| Crystal | Symmetry | Case | Theory | Remark | Energy of formation [eV/atom] | lab value |
|---|---|---|---|---|---|---|
| Ti2Ge2SeS | P4mm | - | GGA-PBE | doubtful: it includes the strain energy of another functional's geometry | -0.8 | - |
| LuSc2N3 | Immm | - | GGA-PBE | - | -1.8 | - |
| Sr2FeGe2O7 | P-421m | - | PBE+U | - | -2.5 | - |
| MgCd3O4 | Pm | - | GGA-PBE | doubtful: it includes the strain energy of another functional's geometry | -1.3 | - |
| In2AlPSb2 | P3m1 | - | PBEsol+D3(BJ) | - | -0.1 | - |
| La4Rh6Ni6Si | Im-3m | - | GGA-PBE | - | -0.4 | - |
| Y3AlO6 | R-3 | - | GGA-PBEsol | doubtful: it includes the strain energy of another functional's geometry | -3.4 | - |
| TaNb2Si6 | C222 | - | PET-OMat-S (machine-learned potential) | - | -0.5 | - |
| manganese bismuth (MnBi) | P63/mmc | spin-polarized, FM | GGA-PBE | - | 0.2 | MnBi (P63/mmc): formation enthalpy -19.61 kJ/mol (powder) |
| TaNb6N7 | R-3 | - | r²SCAN | doubtful: it includes the strain energy of another functional's geometry | -1.1 | - |
| HfRuN2 | P-6m2 | - | GGA-PBEsol | - | -0.3 | - |
| NbO2 | Fm-3m | - | revTPSS | doubtful: it includes the strain energy of another functional's geometry | -2.3 | NbO2 (I41/a): formation enthalpy -796.2 kJ/mol (298 K) |